Task: estimate the DFT (PBE) result for sulvanite Cu3NbS4 [P-43m].
Answer: unit cell dimension a 5.543 Å
In the lab, it shows a = 5.501 Å (powder XRD).

Task: estimate the revTPSS result for orthorhombic cobalt monoboride [Pnma, orthorhombic].
Answer: unit cell dimension a 5.083 Å, unit-cell parameter b 3.042 Å and c lattice constant 3.885 Å
In experiments on it, a = 5.247, b = 3.045, c = 3.954 Å (Guinier powder XRD, on the paper's own axes).

Q: What does MS2 give for tetragonal yttrium tetraboride [P4/mbm, tetragonal]?
A: The unit cell dimension a is 7.070 Å and the c lattice constant is 4.012 Å.
In experiments on it, a = 7.11, c = 4.019 Å (tetragonal).

Q: What does DFT (r2SCAN) give for USi3 [Pm-3m]?
A: The unit cell dimension a is 4.026 Å.
As measured, it has a = 4.03 Å (cubic, X-ray diffraction).

Q: What does r2SCAN+D4 give for orthorhombic perovskite strontium metaplumbate?
A: The unit cell dimension a is 6.000 Å, the unit-cell parameter b is 8.336 Å and the c lattice constant is 5.862 Å.
As measured, it has a = 5.952 Å (14 K, powder XRD, on the paper's own axes).

Task: estimate the AM05 result for B2 TiNi [Pm-3m].
Answer: unit cell dimension a 2.967 Å
Measurements on it find a = 3.01 Å (B2, approximate value, 50 at.% Ni).

Q: What does revPBE+D3 give for CaC2-type cerium dicarbide?
A: The unit cell dimension a is 3.720 Å and the c lattice constant is 6.260 Å.
When it is measured, a = 3.881, c = 6.487 Å (C11_a).

Task: estimate the revTPSS result for gillespite I (BaFeSi₄O₁₀).
Answer: unit cell dimension a 7.562 Å and c lattice constant 16.338 Å
When it is measured, a = 7.495, c = 16.05 Å (gillespite, X-ray diffraction).

Q: What does revPBE+D3 give for Cu₂MnAl Heusler alloy?
A: The unit cell dimension a is 5.809 Å.
When it is measured, a = 5.9 Å.

Task: estimate the HSE06+D3 result for tetragonal K₂Ce(PO₄)₂ [I4₁/amd, tetragonal].
Answer: unit cell dimension a 6.786 Å and c lattice constant 17.513 Å
In experiments on K2Ce(PO4)2 (I41/amd), a = 7.032, c = 16.68 Å (diffraction).

Task: estimate the revPBE+D3 result for zinc-blende boron antimonide.
Answer: unit cell dimension a 5.198 Å

Task: estimate the B3LYP result for fcc aluminium.
Answer: unit cell dimension a 4.061 Å
When it is measured, a = 4.049 Å (298 K).